Computed values

rVV10 predicts that monoclinic C$_{12}$H$_{6}$N$_{2}$O$_{2}$S$_{2}$ (space group P2$_{1}$/c, No. 14) has a volume of 11.2 Å^3/atom. In the lab, C12H6N2O2S2 (P21/c) shows a volume of 11.47 Å³/atom (171 K, diffraction).
LDA predicts that Sc8In2AlGa (space group Imm2) (+4.5% biaxial strain in the (100) plane) has a near-Fermi-level density of states (DOS, window half-width ≈ 0.4 eV) of 1.193 states/eV per atom.
LDA predicts that rhombohedral MgLaPd$_{2}$ (space group R-3m, No. 166) has a near-Fermi-level density of states (DOS, window half-width ≈ 0.2 eV) of 0.469 states/eV per atom and a Fermi velocity averaged over the Fermi surface of 5.125 10⁵ m/s.
r2SCAN+D3(BJ) predicts that monoclinic diarsenic tritelluride (space group C2/m, No. 12) has a Poisson's ratio from the Hill-averaged bulk and shear moduli of 0.254.
PBEsol+SOC predicts that tetragonal MnCuNi$_{2}$Al$_{4}$ (space group P4/mmm, No. 123) has a magnetic moment per atom of 0.30 μB per atom.
SevenNet-0 (machine-learned potential) predicts that tetragonal TiRh$_{4}$ZnCdAl (space group P4mm, No. 99) (+1% [001] uniaxial strain) has a volume of 14.8 Å^3/atom.
PBEsol predicts that tetragonal Ti$_{3}$MoRu$_{3}$Co (space group P4mm, No. 99) (+3% (100) biaxial strain, out-of-plane dimension fixed) has a magnetic moment per atom of 0.20 μB per atom.
PET-OMAD-S (machine-learned potential) predicts that tetragonal Zn$_{2}$GeSiN$_{4}$ (space group I-4, No. 82) has a stiffness matrix element C44 of 146.3 GPa, a Poisson's ratio from the Hill-averaged bulk and shear moduli of 0.268, a polycrystalline longitudinal sound velocity of 7.681 km s⁻¹, a polycrystalline shear wave velocity of 4.326 km s⁻¹ and a Debye temperature (elastic) of 649.2 K.
r²SCAN gives orthorhombic Mg$_{2}$HgZnSeTe$_{3}$ (space group Amm2, No. 38) an electron band mass of 0.11 m_e.
PBEsol predicts that B1 lead monosulfide (biaxial ε$_{∥}$ = -0.5%, (110) plane) has an energy relative to the unstrained structure of 0.449 meV per atom and a mean in-plane stress σ$_{∥}$ (positive = tensile) of -0.547 GPa.
HISS gives hexagonal Zr$_{6}$FeSb$_{2}$ (space group P-62m, No. 189) a calculated energy band gap of 0.00 eV.
PBEsol gives In4NAs3 (space group Pmm2) an optical reflectivity at a wavelength of 589 nm of 34.12 %, a real part of the complex refractive index at 589 nm of 3.437, a k (589 nm) of 1.087, a real part of the complex refractive index at 193 nm of 1.247 and a k (193 nm) of 2.346.